DFT-HSE06 gives Ba2PBr in R-3m, no. 166 (remark: doubtful: two programs disagree under PBEsol) a lattice parameter c of 23.70 Å. In the lab, Ba2PBr (R-3m) shows a = 4.67, c = 23.38 Å (anti-α-NaFeO2 type).
DFT-r2SCAN predicts that HfMn3Ga8 in P3m1 (at 6 GPa) has a lattice parameter c of 8.107 Å, a density of 8.198 g/cm^3, a mean NN distance of 2.610 Å, a shortest Mn nearest-neighbour distance of 2.881 Å and a volume change of -6.152 %.
DFT-r2SCAN gives Sc4BSb2 in I4/mmm (-3% biaxial strain in the (100) plane) a lattice parameter c of 14.39 Å, a density of 4.923 g/cm^3, a mean NN distance of 2.432 Å, a shortest B nearest-neighbour distance of 2.211 Å, a distance from B to its farthest first-shell neighbor of 2.301 Å and a lattice strain perpendicular to the (100) planes of 0.966 %.
HSE06+D3 predicts that C4H12CuN2O4 in P21/c, no. 14 (at 0.5 GPa) (remark: doubtful: two programs disagree under rVV10) has a lattice parameter c of 7.131 Å. When C4H12CuN2O4 (P21/c) is measured, a = 5.452, b = 10.22, c = 7.518 Å (single crystal, 295 K, single-crystal X-ray diffraction, on the paper's own axes).